{"formula": "SnGe2", "sg": "P-3m1", "case": "(11-20) surface, 8.6 Å film, hydrogen-capped", "xc": "GGA-PBE", "ionisation energy [eV]": 4.6}
{"formula": "MgCuP", "sg": "No. 62", "case": "neutral P on the Cu site (P_Cu), vs. pure elements, 24 atoms/cell", "xc": "GGA-PBEsol", "ΔE_f [eV]": 2.4}
{"formula": "stishovite (SiO2)", "sg": "No. 136", "case": "Al dopant on a Si site (Al_Si), substituted fraction x = 1/8", "xc": "r²SCAN+D3(BJ)", "remark": "doubtful: it includes the strain energy of another functional's geometry", "substitutional energy [eV]": 1.1}
{"formula": "ScCuTe2", "sg": "No. 156", "xc": "GGA-PBE", "C33 [GPa]": 83.82, "C44 [GPa]": 22.19, "Poisson's ratio (Hill)": 0.315, "polycrystalline longitudinal sound velocity [km/s]": 3.872, "polycrystalline transverse sound velocity [km/s]": 2.011, "θ_D from the mean sound velocity [K]": 225.1}
{"formula": "Fe", "sg": "No. 225", "case": "(111) face, 11.8 Å slab", "xc": "GGA-PBEsol", "remark": "doubtful", "density of electronic states g(E) within roughly 0.2 eV on either side of the Fermi level [states/eV per atom]": 1.928}
{"formula": "Ga4AlP5", "sg": "No. 160", "xc": "GGA-PBEsol", "C13 [GPa]": 41.52, "C33 [GPa]": 173.3, "C44 [GPa]": 45.77, "Poisson's ratio (Hill)": 0.249, "Vickers hardness (empirical model) [GPa]": 7.805, "polycrystalline longitudinal sound velocity [km/s]": 6.380}
{"formula": "PbSb2O6", "sg": "No. 162", "case": "(11-20) face, 8.1 Å slab", "xc": "r²SCAN", "remark": "doubtful: it includes the strain energy of another functional's geometry", "surface formation energy [J/m²]": 1.2}
{"formula": "Li2AgAlN2", "sg": "Pmn21", "case": "(100) surface, 4.8 Å film", "xc": "HSE06@PBE", "remark": "doubtful: the cells may differ in a second way, such as a distortion that only some of them made, so their differences needn't come from the stated change", "electron affinity [eV]": 2.7}
{"formula": "FeB-type TiSi", "sg": "Pnma", "case": "(100) surface, 6.5 Å film", "xc": "GGA-PBE", "E_vac − E_F [eV]": 3.0}
{"formula": "Ge2SeS3", "sg": "No. 1", "xc": "GGA-PBEsol", "average electron effective mass [m0]": 1.02}
{"formula": "Li2ZnGeO4", "sg": "C2/m", "xc": "GGA-PBEsol", "lattice parameter a [Å]": 9.754, "cell parameter along the b axis [Å]": 2.910, "unit-cell parameter c [Å]": 5.139, "density ρ [g/cm^3]": 5.016, "average nearest-neighbor distance ⟨d_NN⟩ [Å]": 1.969, "∠(a, c) of the conventional cell [degrees]": 101.4}
{"formula": "Pd4S", "sg": "No. 114", "case": "(100) face, 5.1 Å slab", "xc": "DFT-LDA", "calculated VBM–CBM gap [eV]": 0.0}
{"formula": "YGaO3", "sg": "No. 155", "case": "neutral O vacancy defect (v_O) (next to 2 Ga and 2 Y), cell size N_atoms = 40", "xc": "HSE", "calculated maximum bandgap in the neighbourhood of the Fermi energy [eV]": 2.884, "calculated energy separation between the highest filled and lowest empty states [eV]": 2.884}
{"formula": "zinc-blende InAs", "case": "neutral In self-interstitial (In_i), cell size N_atoms = 32", "xc": "DFT-LDA", "calculated energy separation between the highest filled and lowest empty states [eV]": 0.000}
{"formula": "Ge5SSe2Te2", "sg": "Cm", "xc": "GGA-PBEsol", "minimum nearest-neighbour distance [Å]": 2.503}
{"formula": "Pt3Se4Te2", "sg": "No. 156", "case": "sheet, thickness of 2 layers", "xc": "PBE+D3(BJ)", "density of electronic states g(E) within roughly 0.2 eV on either side of the Fermi level [states/eV per atom]": 0.298}
{"formula": "WMo", "sg": "No. 25", "case": "(010) face, 11.1 Å slab", "xc": "GGA-PBEsol", "surface formation energy [J/m²]": 3.4}
{"formula": "FeNiSi2", "sg": "No. 4", "xc": "GGA-PBE", "cell volume per atom [Å3/atom]": 11}
{"formula": "beta-SbO2", "sg": "C2/c", "case": "(001) surface, 9.1 Å film", "xc": "r²SCAN", "average nearest-neighbor distance ⟨d_NN⟩ [Å]": 2.000, "film thickness t from the outermost nuclear positions [Å]": 8.202, "minimum nearest-neighbour distance [Å]": 1.949}
{"formula": "KNa2AuO", "sg": "No. 123", "xc": "GGA-PBE", "Hill-averaged shear modulus G_H [GPa]": 18.65, "Young's modulus (Voigt–Reuss–Hill average) [GPa]": 46.17, "max. Γ phonon freq. (computed cell) [cm^-1]": 332.8}
{"formula": "LaCo2Ge2", "sg": "I4/mmm", "case": "Gd substituting for La, 1 in 5", "xc": "SevenNet-l3i5 (machine-learned potential)", "substitutional energy [eV]": 0.0}
{"formula": "cubic CdTe", "case": "(110) face, 9.2 Å slab", "xc": "revPBE+D3", "electron affinity [eV]": 3.5, "lab value": "CdTe (F-43m): electron affinity = 4.5 eV (300 K)"}
{"formula": "MoSSe", "sg": "P-6m2", "case": "neutral Se-on-S antisite, 24-atom cell", "xc": "HSEsol", "calculated maximum bandgap in the neighbourhood of the Fermi energy [eV]": 1.176, "calculated energy separation between the highest filled and lowest empty states [eV]": 1.176, "lab value": "MoSSe (P3m1): optical gap = 1.78 eV (film, 1 layer, 0 K, photoluminescence of the neutral exciton)"}
{"formula": "RbAgIn2Br8", "sg": "P-1", "xc": "GGA-PBEsol", "heat of formation [eV/atom]": -1.0}
{"formula": "NbWMoS6", "sg": "No. 8", "case": "sheet, thickness of 2 layers", "xc": "PBE+D3(BJ)", "density of electronic states g(E) within roughly 0.2 eV on either side of the Fermi level [states/eV per atom]": 0.382}
{"formula": "GaVC2", "sg": "No. 186", "case": "(10-10) face, 11.4 Å slab", "xc": "GGA-PBE", "surface formation energy [J/m²]": 1.6}
{"formula": "LiGeSi", "sg": "R3m", "case": "(11-20) surface, 11.6 Å film", "xc": "GGA-PBE", "density of electronic states g(E) within roughly 0.2 eV on either side of the Fermi level [states/eV per atom]": 0.327}
{"formula": "W3MoB8", "sg": "No. 156", "case": "neutral W vacancy defect (v_W) (site 2 of 3), cell size N_atoms = 48", "xc": "GGA-PBE", "mean radial shift ⟨Δr⟩ of the defect's first neighbours (negative if inward) [Å]": -0.048, "greatest distance moved by any host atom [Å]": 0.097}
{"formula": "Sc2AlN3", "sg": "No. 139", "case": "(001) face, 6.5 Å slab", "xc": "r²SCAN", "electron affinity [eV]": 1.9}
{"formula": "Co3Ge2", "sg": "No. 187", "case": "(11-20) face, 5.9 Å slab", "xc": "MACE-MPA-0 (machine-learned potential)", "surface formation energy [J/m²]": 1.4}
{"formula": "NiAs-type SnCu", "case": "(11-20) face, 8.2 Å slab", "xc": "GGA-PBE", "remark": "doubtful: it includes the strain energy of another functional's geometry", "surface formation energy [J/m²]": 0.8}
{"formula": "CdZnSeTe", "sg": "No. 160", "case": "(11-20) face, 12.7 Å slab", "xc": "PBE0+D3(BJ)-ATM", "ionisation energy [eV]": 6.0}